First-principles data

When kyanite (Al2SiO5) (P-1) (-1.5% uniaxial strain along [010]) is calculated with PET-OMat-S (machine-learned potential), the energy relative to the unstrained cell is 2.101 meV/atom and the uniaxial stress, positive in tension is -4.752 GPa.

We ran DFT-PBEsol on tetragonal Mn-Fe-In compound MnFe₃In₄ (P4/mmm) and found that its calculated band gap is 0.00 eV.

When CaBPO5 (P3121) is calculated with mTASK, the hole mass (harmonic mean over directions) is 1.298 m_e.

We ran GW (G₀W₀@r2SCAN) on HgCr2O4 (I41/amd) (-3% biaxial strain in the (100) plane) and found that its calculated smallest direct gap is 2.029 eV.

We ran rev-vdW-DF2 on monoclinic ordered WSe₀.₂₅Te₁.₇₅ (Pm) and found that its energy of formation is -0.11 eV per atom.

When rhombohedral MoH₃F₃ (R3m) is calculated with r2SCAN+D3(BJ), the calculated smallest direct gap is 3.470 eV.

We ran DFT-r2SCAN on orthorhombic nickel boride Ni₃B₂ (Immm) (+2% [001] uniaxial strain) and found that its volume is 8.5 Å³ per atom.

We ran DFT-r2SCAN on tetragonal ordered Mg₀.₂Hg₀.₈S₀.₂Te₀.₈ (I4̄m2) and found that its bulk modulus is 42 GPa.

We ran DFT-r2SCAN on orthorhombic gallium aluminum nitride Ga₅Al₂N₇ (Imm2) (ordered Imm2 structure with 29% unlike-atom pairs) and found that its mean electron mass is 0.22 electron masses.

When tetragonal magnesium carbide MgC₂ (P4₂/mnm) is calculated with MGGAC, the median energy of the optical transitions is 7.601 eV.

We ran rev-vdW-DF2 on orthorhombic tin oxide SnO (Pca2₁) and found that its hole mass (harmonic mean over directions) is 1.092 m_e and its median energy of the optical transitions is 4.208 eV.

When rhombohedral potassium lithium thallium phosphide KLiTlP (R3m) is calculated with PBEsol+D3(BJ), the hole mass (harmonic mean over directions) is 0.463 m_e, the shear modulus (Hill average) is 16.16 GPa, the Young's modulus (Hill average) is 40.64 GPa, the elastic constant C11 is 57.42 GPa and the elastic constant C12 is 20.30 GPa.

When tetragonal ScLaOSe₂ (P4/nmm) (at the lattice parameters of LaInOSe₂) is calculated with WC, the calculated band gap is 0.18 eV.

We ran HISS+SOC on triclinic C₁₀H₁₂N₂O₄ (P1̄) and found that its calculated band gap is 5.63 eV.

When trigonal WVS₃Se (P3m1) (P = 8 GPa) is calculated with HISS, the largest spin moment on one atom is 1.149 μB.

When BaAu3Si (P4/nmm) is calculated with r2SCAN+rVV10, the volume is 22.4 Å³ per atom.

When tetragonal calcium tin oxide Ca₃Sn₂O₇ (I4/mmm) is calculated with DFT-HSE06, the calculated band gap is 4.11 eV.

When tetragonal Ag-Ni-In compound Ag₁₂NiIn₃ (P4/mmm) is calculated with SOGGA11, the density of states within about 0.4 eV of the Fermi level is 0.380 states/eV per atom.

When trigonal SnGeSi (P3̄m1) is calculated with MS2 (remark: doubtful: it includes the strain energy of another functional's geometry), the energy of formation is 0.16 eV per atom.

In the lab, GaAgSe2 (I-42d) shows a volume of 24.26 Å³/atom (diffraction). We ran vdW-DF3-opt1 on chalcopyrite GaAgSe₂ and found that its volume is 24.6 Å³ per atom.

When Ru3Ni2 (R-3m) is calculated with DFT (LDA), the net moment is 0.12 μB per atom.

We ran AM05 on monoclinic Ag₆Si₂O₇ (P2/c) (remark: doubtful: the cell may not be fully relaxed) and found that its calculated band gap is 0.24 eV.

When orthorhombic cadmium tin antimonide CdSnSb₂ (Pmm2) is calculated with TPSSh (remark: doubtful: it includes the strain energy of another functional's geometry), the energy relative to the I-42d order is 16.79 meV/atom.

When K2HgSnSe4 (I-42m) is calculated with DFT-r2SCAN, the elastic Debye temperature is 171.0 K.

When tetragonal Fe-Pt-Rh compound FePt₂Rh (I4̄m2) is calculated with vdW-DF-cx, the net moment is 0.88 μB per atom.

We ran DFT-PBEsol on hexagonal manganese nickel germanide Mn₂Ni₃Ge (P6₃/mmc) and found that its density of states within about 0.4 eV of the Fermi level is 0.689 states/eV per atom, its spin polarisation near the Fermi level is -23.02 %, its shear modulus (Hill average) is 77.34 GPa, its Young's modulus (Hill average) is 201.2 GPa, its elastic constant C11 is 281.5 GPa and its elastic constant C12 is 90.10 GPa.

When orthorhombic W-Co-Pt-Ni compound W₂Co₃PtNi₂ (Pmm2) is calculated with MACE-MPA-0 (machine-learned potential) (remark: without LO-TO splitting), the top optical phonon is 244 cm⁻¹.

When orthorhombic strontium thallium selenide Sr₂Tl₂Se₅ (Ima2) is calculated with PET-OMAD-S (machine-learned potential), the energy of formation is -0.91 eV per atom.

When MgHg2ZnTe4 (Pmm2) (-3% uniaxial strain along [001]) is calculated with DFT-PBEsol, the volume is 32.3 Å³ per atom.

We ran AM05 on tetragonal Zr-Ta-Fe compound ZrTa₂Fe₃ (P4/mmm) and found that its energy of formation is -0.21 eV per atom.

We ran PET-OMAD-S+D3(BJ) (machine-learned potential) on tetragonal ordered Cd₀.₂₅Zn₀.₇₅Te (I4̄2m) and found that its energy of formation is -0.30 eV per atom.

We ran MS1 on LaO2 (C2/m) and found that its volume is 15.5 Å³ per atom.